Computed values

Crystal  Symmetry  System  Theory  Remark  Result  experiment
Si2CO6  C2  -  DFT (LDA)  -  length of lattice vector a 7.473 Å; unit-cell parameter b 4.802 Å; unit-cell edge length c 5.044 Å; lattice parameter β (conventional cell) 91.25 degrees  -
Ti2PBr  P-6m2  (11-20) surface, 8.4 Å film  SevenNet-l3i5 (machine-learned potential)  -  γ_surf 0.9 J m-2  -
Hf3N2Ti  Cc  Nb substituting for Ti (Nb_Ti), 1/6 substitution  DFT-r2SCAN  doubtful: it includes the strain energy of another functional's geometry  substitution energy 0.4 eV  -
(11-20)-oriented AgCu3Pt surface  R3m  5.5 Å thick  DFT-PBE  -  mean NN distance 2.517 Å; geometric slab thickness excluding atomic radii 4.441 Å; shortest nearest-neighbor distance 2.432 Å  -
Fe2CoAg  Pmmm  (110) surface, 8.6 Å film  DFT-PBE  -  calculated VBM–CBM gap 0.0 eV  -
(110)-oriented fluorite cadmium fluoride surface  -  9.7 Å thick  HSE06@PBE  -  calculated direct gap Eg,dir 4.977 eV  bulk CdF2 (Fm-3m): smallest direct gap = 8.7 eV
(10-10)-oriented hexagonal Laves phase CaMg2 surface  -  16.1 Å thick  DFT-PBEsol  -  work function Φ 3.2 eV  -
MnS8Ta4  P6_3/mmc  neutral antisite Mn on the Ta sublattice (Mn_Ta) (site 2 of 2), relative to the pure elements, supercell of 26 atoms  optB86b-vdW  doubtful: it includes the strain energy of another functional's geometry  formation energy 2.0 eV  -
N3NbTiZr  Imm2  -  SevenNet-0 (machine-learned potential)  -  E_f -1.5 eV atom⁻¹  -
(110)-oriented bcc tantalum surface  -  16.4 Å thick  DFT-PBEsol  -  mean density of states in a window of roughly ±0.2 eV centred on EF 1.317 states/eV per atom  -
vanadyl arsenate (VAsO5)  Pmn2_1  2D sheet, 2 layers thick  PBE+D3(BJ)  -  IP 8.5 eV  -
(10-10)-oriented Pb2SeSnTe2 surface  P-3m1  7.8 Å thick  DFT (LDA)  -  E_vac − E_CBM 4.5 eV  -